DFT results

compound & symmetry & system & theory & remark & result & measured \\
\hline
magnesium cadmium zinc oxide (Mg2CdZn2O5) & R3m & R3m configuration, 30% heteroatomic pairs & SevenNet-l3i5 (machine-learned potential) & - & bulk modulus B 115 GPa & - \\
strontium aluminum telluride (SrAl2Te4) & I422 & cell parameters taken from BaAl2Te4 & PET-OMat-S (machine-learned potential) & - & Voigt–Reuss–Hill shear modulus 9.01 GPa; VRH-averaged elastic modulus E 22.76 GPa; c11 19.53 GPa; c12 14.41 GPa; c13 7.83 GPa; c33 50.93 GPa & - \\
lead tin telluride (PbSnTe2) & P4/mmm & +1.6% uniaxial deformation along [001] & vdW-DF-cx & - & V/N 34 Å^3/atom & - \\
Mg4S2SeTe & P3m1 & (0001) in-plane biaxial strain of -3% & PBE & - & out-of-plane strain ε_⊥ for the (0001) orientation 2.266 % & - \\
cadmium tin selenide (Cd2SnSe3) & P-3m1 & cell parameters taken from Pb2SnSe3 & PBE & - & bulk modulus B 24 GPa & - \\
strontium nickel niobium oxide (Sr3NiNb2O9) & P-3m1 & - & PBE+U & - & V/N 13 Å^3/atom & - \\
copper potassium selenide (Cu2KSe2) & I4/mmm & - & BLYP & doubtful: it relaxed to a cell whose proportions differ from the given one's by over 8% & V/N 24 Å^3/atom & Cu2KSe2 (Fmmm): volume 21.91 Å³/atom (diffraction) \\
Ge2S5Sb2 & P-3m1 & - & LDA & - & lowest optical phonon frequency at Γ (imaginary shown as negative) -45.98 cm^-1 & - \\